Calculated properties

monoclinic ZrWSn₂S₈ in C2/m / HSE06 / volume: 23.5 Å^3/atom
In3Al2P2As3 in Imm2 / HSE06 / lowest zone-centre optic mode frequency (negative when imaginary): 49.91 cm^-1
hexagonal BaCdOPo in P6₃mc, +1.5% biaxial strain in the (10-10) plane / DD-RSH-CAM (remark: doubtful: the k-mesh, or the interpolation on it, may be too coarse) / calculated lowest direct bandgap: 1.401 eV
orthorhombic Sn₃S₂Se in Immm / r2SCAN / volume: 25.5 Å^3/atom
tetragonal ScZnAg₂ in P4mm / r²SCAN+SOC / volume: 17.7 Å^3/atom
orthorhombic Sn₂F₃Cl in Cmcm / PET-MAD-S 1.6 (machine-learned potential) / volume: 20.9 Å^3/atom [measured: Sn2F3Cl (P212121): volume 20.39 Å³/atom (diffraction)]
rhombohedral CuGe₄S₂Se₃ in R3m / PET-OMAD-S (machine-learned potential) / heat of formation: -0.23 eV/atom
SnB2TiS6 in R-3, +0.5% biaxial strain in the (0001) plane / HSEsol / volume: 19.6 Å^3/atom
PdTeSe in P3m1 / PBEsol / in-plane ρλ product: 12.09 10⁻¹⁶ Ω m² / product of resistivity and electron mean free path along the c direction: 15.93 10⁻¹⁶ Ω m²
tetragonal CaAuZn₂Ge in I4mm / OFR2 (remark: doubtful: it includes the strain energy of another functional's geometry) / heat of formation: -0.48 eV/atom
CaNiPb in P4/nmm / PET-OMat-S (machine-learned potential) / lowest zone-centre optic mode frequency (negative when imaginary): 15.56 cm^-1
hexagonal Ni₂Si / r2SCAN / lowest zone-centre optic mode frequency (negative when imaginary): 120.6 cm^-1
Ru3Pd3Ge2Si in P-6 / rev-vdW-DF2 / density of states within about 0.2 eV of the Fermi energy: 0.985 states/eV per atom
cubic RbPbIrH₆ in F4̄3m / PBEsol / volume: 13.2 Å^3/atom
cubic HfNiCuIn in F4̄3m, -3% biaxial strain in the (001) plane / PBEsol / density of states within about 0.2 eV of the Fermi energy: 0.423 states/eV per atom / average Fermi velocity: 4.103 10⁵ m/s / E_strained − E_unstrained: 12.17 meV/atom / mean in-plane stress σ_∥ (positive = tensile): -4.474 GPa
Mo2Ag2Cu in I4mm, at 12 GPa / HSE06 / calculated electronic band gap: 0.00 eV